Computed values

crystal & symmetry & method & remark & result & measured \\
\hline
Sn3SbI5Cl4(001) slab & P-1, #2 & r2SCAN+rVV10 & - & semilocal ionisation energy 6.10 eV; semilocal electron affinity 3.61 eV & - \\
Ca10FeMo9O40 & I-4, #82 & r2SCAN+U & the magnetic order is undecided & largest atomic moment 1.48 μB; magnetisation 0.03 T; lead of parallel spins over the best other order 0.0 meV per magnetic atom & - \\
SnS & R-3m, #166 & HSE06+D3 & - & volume 25 Å³/atom & SnS (Pnma): volume 24.19 Å³/atom (diffraction) \\
ordered CdTe0.8S0.2 & R3m, #160 & hybrid DFT (HSE06) & - & computed least direct gap 1.13 eV; computed band gap with spin-orbit coupling 0.83 eV & - \\
CsCuHfTeS2 & Cmcm, #63 & hybrid DFT (HSE06) & - & computed band gap 0.5 eV & - \\
TbFeAl2(041) slab & Cmcm, #63 & DFT (r2SCAN) & - & work function 3.7 eV & - \\
CsHf6O11N & C2/c, #15 & hybrid DFT (HSE06) & - & computed band gap 5.8 eV & - \\
Mg30Pt17Zn2 & P-4m2, #115 & DFT (r2SCAN) & - & density 8.07 g/cm³; energy above competing phases 43 meV/atom; cohesive energy 3.79 eV/atom; states at Fermi level 0.31 per eV per atom & - \\